Computed values

crystal; space group; case; theory; remark; theoretical bandgap energy [eV]; expt.
inverse perovskite Ba3GeO; Pnma, #62; -; sX-LDA; -; 0.36; band gap 0.58 eV (orthorhombic inverse perovskite, ceramic, 300 K, diffuse reflectance)
SrRh2Bi2; P21/m; (010) surface, 9.5 Å film; WC; -; 0.00; -
W3Te4; -; thin film exposing the (10-11) face, thickness ≈ 14 Å; hybrid DFT (HSE06); -; 0.00; -
HfTa4C5; I4/m; (001) surface, 6.7 Å film; hybrid DFT (HSE06); -; 0.00; -
Ba2Au2Sn; Immm, #71; -; hybrid DFT (HSE06); -; 0.00; -
CuBiO3; -; thin film exposing the (100) face, film thickness ~10 Å, plane indexed on the ordered lattice, Sb replacing the outermost Bi atoms; hybrid DFT (HSE06); -; 0.00; -
CrAl4; -; thin film exposing the (101) face, ~12 Å slab cut parallel to {215} of the tetragonal parent structure, with Au occupying the outermost Al sites; rMS-RPBEl; -; 0.00; -
MgSc2Zn; P4mm, #99; -; hybrid DFT (HSE06); -; 0.00; -
Li2SrAg2P2; R-3m, #166; (10-11)-oriented surface, 7.4 Å thick layer; hybrid DFT (HSE06); -; 0.85; -
W3TaMo2Al2; Pmm2, #25; -; r2SCAN+SOC; -; 0.00; -
Mg2Sc2MnS6; C2/m; (110) surface, 10.4 Å film; hybrid DFT (HSE06); -; 2.51; -
ScAgSe2; P2_12_12_1, #19; (100)-oriented surface, 7.9 Å thick layer; HISS+SOC; -; 2.89; -
ZrMoWO8; Cm; -; DFT (PBEsol); -; 2.78; -
Mn2ZrWO8; Cmmm, #65; (010)-oriented surface, 3.5 Å thick layer; hybrid DFT (HSE06); not the ground state; 2.77; -
LaPt4Ni; P6/mmm, #191; -; r2SCAN-L; -; 0.00; -
TiF; R-3m; sheet, 4 layers; HISS; -; 0.00; -
Ta3Ag2; I4/mmm; (110) surface, 9.5 Å film; HISS; -; 0.00; -
Cu2Ge3O8; C2/m; (110) surface, 9.7 Å film; DFT (r2SCAN); "not the ground state; doubtful: two programs disagree under PBEsol"; 0.81; -
V2FeNiSn2; I-42d, #122; -; HISS; -; 0.77; -
SrPdP; P6_3/mmc, #194; -; DFT (r2SCAN); -; 0.00; -
Ba4SrAu5; P4/mmm; (110) surface, 8.3 Å film; hybrid DFT (HSE06); -; 0.00; -
Ni5In3Sn2; Cmcm, #63; (110)-oriented surface, 7.9 Å thick layer; HISS; -; 0.00; -
Fe2PdNi2; P4/mbm, #127; (100)-oriented surface, 6.7 Å thick layer; DFT (r2SCAN); -; 0.00; -
Li3AlGa2O6; Cm; -; HSE12; -; 3.32; -
HfIrCoIn; F-43m; (110) surface, 9.0 Å film; hybrid DFT (HSE06); -; 0.00; -
K3LaBr6; R-3, #148; (11-20)-oriented surface, 8.2 Å thick layer; hybrid DFT (HSE06); -; 5.27; -
TiTaMoIr; F-43m; (110) surface, 6.6 Å film; DFT (PBEsol); -; 0.00; -
WMoGe4; Cmmm; (010) surface, 16.4 Å film; hybrid DFT (HSE06); -; 0.00; -
Zr2TaC2N; P3m1, #156; (11-20)-oriented surface, 8.1 Å thick layer; hybrid DFT (HSE06); -; 0.00; -
Zr3Al2O; P4132; -; hybrid DFT (HSE06); -; 0.00; -
rock-salt SnAs; Fm-3m; (110) surface, 12.1 Å film; DFT-LDA; -; 0.00; -
Cs2SrSn2S4; C2/m; -; LAK; -; 1.22; -